Simulation summary

Crystal & Symmetry & Case & Functional & Remark & Result & lab value \\
\hline
Na3PS4 & I-43m & (001) surface, 17.3 Å film & DFT (PBE) & - & calculated bandgap 2.39 eV & bulk Na3PS4 (P-421c): band gap = 4.05 eV (powder, UV-vis diffuse reflectance) \\
PdNi2CoGe2Si2 & Pm & - & LAK & doubtful: it includes the strain energy of another functional's geometry & enthalpy of mixing ΔH_mix from the Pm end members CoNi3Ge2Si2 and CoPd3Ge2Si2 18.41 meV per atom & - \\
In2GeSiO7 & Cm & - & DFT-LDA & - & volume 12.1 A^3/atom & - \\
NiAs-type TiS(10-10) surface & - & film 11.3 angstroms in thickness & PBE+rVV10L & - & vacuum work function 4.04 eV & - \\
ZrSSe & P6_3mc & sulfur-site phosphorus, substituted fraction x = 1/8 & PBE+D3(BJ) & doubtful & density of states within about 0.4 eV of the Fermi energy 0.318 states/eV per atom & - \\
rutile-type RhO2(110) surface & - & film 6.3 angstroms in thickness & DFT (r2SCAN) & - & vacuum work function 6.64 eV & - \\
InGaAl4As6 & P2 & neutral Ga interstitial, 24-atom cell, from the pure elements & WC & doubtful: it includes the strain energy of another functional's geometry & formation energy E_f 2.50 eV & - \\
Na6O2BrCl & Fm-3m & I substituting for Cl, 1 in 4 & HSE06@PBE & - & calculated width of the largest electronic gap close to EF 3.657 eV; calculated highest occupied to lowest unoccupied eigenvalue gap 3.657 eV & - \\
CoPtOSe & R3m & - & SevenNet-l3i5 (machine-learned potential) & without LO-TO splitting & highest-frequency Γ mode without LO–TO splitting 613 cm-1 & - \\
Nb2Zr & Fd-3m & neutral niobium vacancy, supercell of 24 atoms & DFT (PBEsol) & - & mean radial displacement of the defect's first coordination shell (positive outward) -0.350 Å; maximum host-atom displacement 0.406 Å & - \\
Cu & - & thin film exposing the (111) face, thickness of about 10 Å, with substitution of the outermost Cu by Ni & DFT-LDA & - & vacuum work function 5.33 eV & - \\
Ta3Zr2 & R-3m & - & SevenNet-0 (machine-learned potential) & - & volume 19.9 A^3/atom & - \\
CuCoLaSi2 & I-4m2 & cobalt-site manganese, substituted fraction x = 1/5 & PET-OMat-S (machine-learned potential) & - & substitutional energy 0.27 eV & - \\
InScY2N4 & I-4m2 & nitrogen-site silicon (next to 1 In, 2 Sc and 3 Y), substituted fraction x = 1/16 & DFT-LDA & doubtful: it includes the strain energy of another functional's geometry & substitutional energy 6.07 eV & - \\
AgKTe(100) surface & P4/nmm & film 14.2 angstroms in thickness & hybrid DFT (HSE06) & - & VBM depth below vacuum 4.00 eV & - \\
HfMoS4 & P-6m2 & sulfur-site bismuth (next to 3 Mo), with 25% bismuth & PBE+D3(BJ) & - & density of states within about 0.4 eV of the Fermi energy 0.565 states/eV per atom & - \\
RuSrBaO4(100) surface & I4mm & film 7.8 angstroms in thickness & DFT (PBEsol) & - & specific surface energy 1.03 J/m^2 & - \\
Mo3ReS8 & Cm & sheet, 2 layers & r²SCAN+rVV10 & - & density of states within about 0.2 eV of the Fermi energy 0.348 states/eV per atom & - \\
pyrite-type PdSe2(001) surface & - & film 9.4 angstroms in thickness & DFT (PBEsol) & - & density of states within about 0.2 eV of the Fermi energy 0.408 states/eV per atom & - \\
SnSi7Ge8 & I-4m2 & neutral H interstitial, 32-atom cell, from the pure elements & DFT (r2SCAN) & - & formation energy E_f 1.59 eV & - \\
β-GaSe & - & two-dimensional crystal, 1-layer slab & r²SCAN+D3(BJ) & - & cleaving energy 0.26 J/m^2 & - \\
ordered CdSe0.5Te0.5 & P3m1 & tellurium-site bismuth, substituted fraction x = 1/9 & r²SCAN+D3(BJ) & doubtful & net magnetic moment of the simulation cell (spin only) 1 μB & - \\
Pd7CdSi4 & Cm & far configuration & PET-OMAD-S (machine-learned potential) & doubtful: the cells may differ in a second way, such as a distortion that only some of them made, so their differences needn't come from the stated change & pair interaction energy (negative = attractive) -0.784 eV & - \\
HfTe2 & P-3m1 & two-dimensional crystal, N = 4 layers & PBE+D3(BJ) & - & mean distance to the closest neighbouring atom 2.872 Å; thickness d from the bottommost to the topmost atom 23.41 Å; mean interlayer distance 6.599 Å & - \\